First-principles data

Fr2PbCl4 in I4/mmm by HISS => conduction-band effective mass 0.33 m_0
SrO4 (strontium oxide) in #10 by TM => theoretical energy band gap 0.0 eV
In3BSbAs3 in Amm2 by HSE06 => mean atomic volume 26 Å^3/atom
Ti-Pd-In compound Ti6PdIn in #200 by rVV10 => theoretical energy band gap 0.0 eV
SnGe2SiO8 in #10 by PBE0 => theoretical minimum direct band gap 4.650 eV
cubic CdTe, +1.5% uniaxial strain along [110] by LDA => mean atomic volume 34 Å^3/atom; vs experiment: unstrained CdTe (F-43m): volume 34.01 Å³/atom (diffraction)
TlBiF4 (thallium bismuth fluoride) in #166 by r²SCAN (remark: doubtful) => hole effective mass mh* harmonically averaged over directions 4.479 m_0
Pb3MgSe2Te2 in #160 by SevenNet-0 (machine-learned potential) => lowest ω_opt(Γ) (< 0 if imaginary) 33.04 cm^-1
Ti2Ge in I4/mcm, on the lattice of Hf2Ge by r²SCAN => lowest ω_opt(Γ) (< 0 if imaginary) 84.75 cm^-1
HfZr3Se6Te2 in #156, -1.5% biaxial strain in the (0001) plane by r2SCAN+D3(BJ) => lattice constant a 3.766 Å, unit cell dimension c 25.56 Å, density ρ 6.249 g/cm³, mean NN distance 2.706 Å, distance from tellurium to the closest atom in its first coordination shell 2.868 Å, distance from Te to its farthest first-shell neighbor 2.893 Å
Sc2MoB6 (scandium molybdenum boride) in #191 by r²SCAN (remark: without LO-TO splitting) => highest-frequency Γ mode without LO–TO splitting 859 cm^-1
Sn5SSe3Te in R3m by r²SCAN => theoretical minimum direct band gap 0.294 eV
Ta-Nb-Au compound TaNbAu in #129 by r2SCAN+SOC => mean atomic volume 18 Å^3/atom
Sn2Pb3S3Se2 in #166 by HSE06 => theoretical minimum direct band gap 0.345 eV
Ta-W compound TaW in #67 by r²SCAN => electronic DOS in a window of about ±0.2 eV centered on the Fermi energy 0.676 states/eV per atom, ⟨vF⟩ 6.022 10⁵ m/s, G_VRH 96.16 GPa, isotropic Young's modulus in the Voigt–Reuss–Hill (VRH) scheme 256.1 GPa, isotropic Poisson ratio (VRH) 0.332, longitudinal sound speed in the polycrystalline material 4.617 km/s
CdFe2SiP in #107 by HISS (remark: without LO-TO splitting) => highest-frequency Γ mode without LO–TO splitting 438 cm^-1
Hf3Sb (hafnium antimonide) in #221 by BEEF-vdW => lowest ω_opt(Γ) (< 0 if imaginary) 125.1 cm^-1
La2Ni in I4/mcm by r2SCAN+rVV10 => ΔEf -0.1 eV atom⁻¹
SnGeSi in C2/m, -2.4% biaxial strain in the (100) plane by PBEsol => electronic DOS in a window of about ±0.2 eV centered on the Fermi energy 0.059 states/eV per atom, energy difference ΔE with respect to the unstrained lattice 12.71 meV per atom, avg. in-plane stress (+ = tension) -3.360 GPa
Pd-In compound Pd2In3 in #164 by PBEsol => ΔEf -0.5 eV atom⁻¹; vs experiment: formation enthalpy -276.1 kJ/mol (powder, 320 K, tin solution calorimetry)
ScInO3 (scandium indium oxide) in #31 by r²SCAN => density ρ 6.219 g/cm³, mean NN distance 2.120 Å, lattice constant a 3.099 Å, lattice parameter b 5.646 Å, unit cell dimension c 12.68 Å, average nearest-neighbor distance around Sc (CN = 7) 2.224 Å
Ti-Zn-Al-In compound Ti6Zn2Al3In in #107 by PBEsol => mean atomic volume 16 Å^3/atom
LaSc2Al3N6 in P3m1 by HSE06 => theoretical energy band gap 0.0 eV
ordered Ba0.25Ca0.75S in #65 by r²SCAN => distance from Ba to its farthest first-shell neighbor 3.065 Å